* Hf2CS (R3m): RPA@r2SCAN energy of formation -1.47 eV per atom
* LiHgBiF6 (P3): r2SCAN+D3(BJ)+SOC volume 12.1 Å³ per atom
* Cs2HfBr5I (I4mm, tetragonal), uniaxial strain ε = +1% along [110]: DFT-r2SCAN mean transverse strain -0.283 %
* FeCo3Pt2 (P2/m, monoclinic): DFT-PBEsol volume 12.3 Å³ per atom
* RbAlPH (P6_3mc, hexagonal), under biaxial strain of -3% in the (0001) plane: DFT-HSE06 (remark: without LO-TO splitting) top optical phonon 1710 cm⁻¹
* tin disulfide (SnS2) (Fd-3m, cubic): DFT-r2SCAN (remark: without LO-TO splitting) top optical phonon 322 cm⁻¹ [lab value: SnS2 (P-3m1): highest zone-centre phonon 339 cm⁻¹ (single crystal, room-temperature far-infrared reflectivity)]
* Pt3Se4TeS (Cm): r2SCAN+rVV10 lowest optical phonon at the zone centre (negative if imaginary) 85.02 cm⁻¹
* RbCd2BO3Cl2 (R32): GAM mean electronic relative permittivity 2.458, long-wavelength refractive index (mean over directions) 1.568, birefringence (extraordinary less ordinary index) -0.008
* CuPt-ordered Ga2AsP (R3m): DFT-HSE06 calculated band gap 1.86 eV [lab value: Ga2AsP (alloy, F-43m): band gap 2.0 eV (300 K)]
* BaAuNiGa (R3m, rhombohedral): DFT-HSE06 lowest optical phonon at the zone centre (negative if imaginary) 29.33 cm⁻¹
* Ba2P (I4/mmm): DFT-r2SCAN lowest optical phonon at the zone centre (negative if imaginary) -28.05 cm⁻¹
* silicon phosphide (SiP) (R-3m, rhombohedral): r2SCAN+D3(BJ) volume 20.2 Å³ per atom [lab value: SiP (Cmc21): volume 20.64 Å³/atom (293 K, diffraction)]
* ordered LaTe0.25Se0.75At (Cm, monoclinic): r2SCAN+D3(BJ) (remark: without LO-TO splitting) top optical phonon 176 cm⁻¹
* La2RhGa (Amm2, orthorhombic): DFT-PBEsol density of states within about 0.2 eV of the Fermi level 0.803 states/eV per atom, mean Fermi velocity 3.035 10⁵ m/s, shear modulus (Hill average) 12.28 GPa, Young's modulus (Hill average) 34.78 GPa, Drude plasma energy (mean over directions) 3.037 eV, resistivity times mean free path, ρλ (mean over directions) 19.79 10⁻¹⁶ Ω m²
* Se2I (C2/m): M06-SX calculated band gap 1.51 eV
* ZnTe (P6422), -2.4% uniaxial strain along [1-100]: evGW0@r2SCAN calculated smallest direct gap 1.671 eV [lab value: unstrained ZnTe (F-43m): band gap 2.3 eV (300 K)]